First-principles data

PET-OMAD-S (machine-learned potential) gives Cd2HgSTe2 in Imm2 (-0.8% strain applied along the [001] axis) a volume per atom of 31.0 Å3/atom.
PET-MAD-S 1.6 (machine-learned potential) gives BaOSeZn in Pm (+3% isotropic strain within the (001) plane) a volume per atom of 22.9 Å3/atom.
DFT-LDA gives TlI-type stannous sulfide a volume per atom of 22.3 Å3/atom. In experiments on SnS (Pnma), the volume is 24.19 Å³/atom (diffraction).
PET-MAD-S 1.6 (machine-learned potential) gives xenotime YPO4 in I41/amd a volume per atom of 12.0 Å3/atom. Experimentally, YPO4 (I41/amd) has a volume of 11.90 Å³/atom (diffraction).
DFT-LDA predicts that rhombohedral barium metatitanate has a volume per atom of 12.4 Å3/atom. Measurements on it find a volume of 12.83 Å³/atom (diffraction).
rev-vdW-DF2 gives As2LuPZn3 in P-6m2 a volume per atom of 25.5 Å3/atom.
DFT (PBEsol) gives PtSn4 in Ccce (-2% isotropic strain within the (001) plane) a volume per atom of 22.8 Å3/atom. When unstrained PtSn4 (Ccce) is measured, the volume is 23.39 Å³/atom (diffraction).
DFT (PBEsol) gives CrB-type calcium monosilicide a volume per atom of 23.1 Å3/atom. In experiments on it, the volume is 24.22 Å³/atom (diffraction).
DFT (PBE) gives OTe3Zn4 in P-43m a volume per atom of 24.3 Å3/atom.
MACE-MPA-0 (machine-learned potential) gives ordered SnS0.5Te0.5 in P4/mmm a volume per atom of 29.1 Å3/atom.
PET-OMat-S (machine-learned potential) predicts that ordered Ge0.125Sn0.875 in P-43m (-1.6% strain applied along the [110] axis) has a volume per atom of 34.8 Å3/atom.
PBEsol+D3 gives ordered In0.5Ga0.5Te in P-6m2 (-0.8% isotropic strain within the (0001) plane) a volume per atom of 31.7 Å3/atom.
PET-OMat-S (machine-learned potential) gives CuGaN2Rb in P-4m2 a volume per atom of 17.8 Å3/atom.
DFT-LDA gives C2SiTi in P3m1 a volume per atom of 11.3 Å3/atom.
RPBE predicts that copper zinc tin sulphide in I-42m (+0.8% isotropic strain within the (100) plane) has a volume per atom of 21.9 Å3/atom. Experiment gives unstrained Cu2ZnSnS4 (I-4) a volume of 20.02 Å³/atom (293 K, diffraction).
GFN1-xTB (tight binding) gives HfTi5N6 in C2/m (-0.8% uniaxial strain along [100]) a volume per atom of 9.2 Å3/atom.
DFT-LDA predicts that PtS4Se2Sn2 in P3m1 (external pressure of 1 GPa) has a volume per atom of 20.4 Å3/atom.
AM05 predicts that Ca3SSi in Pm-3m has a volume per atom of 27.7 Å3/atom.
MACE-MPA-0 (machine-learned potential) gives PbS5Sn4 in I4/mmm a volume per atom of 25.5 Å3/atom.
PBE+D3 predicts that SSeSn in Pc (remark: doubtful: it relaxed to a cell whose proportions differ from the given one's by over 8%) has a volume per atom of 29.6 Å3/atom.
rVV10 predicts that ordered W0.5Mo0.5Te2 in P21/m (+1.2% isotropic strain within the (001) plane) has a volume per atom of 27.1 Å3/atom.
SevenNet-0 (machine-learned potential) gives MgZn4O5 in R3m (-0.5% biaxial strain in the (0001) plane) a volume per atom of 12.3 Å3/atom.
PET-OMat-S (machine-learned potential) predicts that rutile HfO2 in P42/mnm (+3% biaxial strain in the (001) plane) has a volume per atom of 13.3 Å3/atom. When unstrained HfO2 (P21/c) is measured, the volume is 11.53 Å³/atom (diffraction).
DFT (PBEsol) gives alpha-manganese monotelluride in P63/mmc (ferromagnetic configuration) a volume per atom of 20.4 Å3/atom. As measured, MnTe (P63/mmc) has a volume of 25.08 Å³/atom (diffraction).
DFT (PBEsol) predicts that Cd4Ni in I4/mmm has a volume per atom of 21.3 Å3/atom.
r2SCAN meta-GGA predicts that Co3Ni3PtW in P-4m2 has a volume per atom of 11.9 Å3/atom.
PBE+D3(BJ) gives BiSbI in Cm a volume per atom of 34.6 Å3/atom.
r2SCAN meta-GGA predicts that AgGa3 in Cmmm has a volume per atom of 17.5 Å3/atom.
DFT (PBEsol) predicts that hcp hafnium metal has a volume per atom of 21.6 Å3/atom. In experiments on Hf (P63/mmc), the volume is 22.38 Å³/atom (diffraction).
PBE+D3 gives B1 indium mononitride a volume per atom of 12.7 Å3/atom. Experimentally, InN (P63mc) has a volume of 15.39 Å³/atom (diffraction).
DFT (PBE) predicts that γ-CuTi (external pressure of 1.5 GPa) has a volume per atom of 14.3 Å3/atom. In experiments on CuTi (P4/nmm) at ambient pressure, the volume is 14.22 Å³/atom (diffraction).
DFT (PBEsol) predicts that Ni3Ru3ScZr in P-4m2 (+0.8% strain applied along the [110] axis) has a volume per atom of 13.7 Å3/atom.